Computed values

Formula, Symmetry, Theory, Volume [Å³ per atom], observed
zinc-blende SiGe, F-43m, DFT-PBE, 22.1, -
monoclinic GaB₂N₂As, Cm, PET-MAD-S 1.6+D3(BJ) (machine-learned potential), 9.9, -
orthorhombic PtNiGe₂, Pmn2₁, DFT (r2SCAN), 15.0, -
rhombohedral Pb₂STe, R3̄m, DFT-PBE, 30.9, -
tetragonal LiFeP, P4/nmm, DFT-PBEsol, 13.1, -
alpha-titanium, P6₃/mmc, EAM (force field), 17.9, volume = 17.64 Å³/atom (diffraction)
monoclinic Pt₄NiPd₃Si₈, Pm, PET-OMat-S (machine-learned potential), 14.9, -
monoclinic Ga₃Nb₃N₈, Pm, SevenNet-l3i5 (machine-learned potential), 14.2, -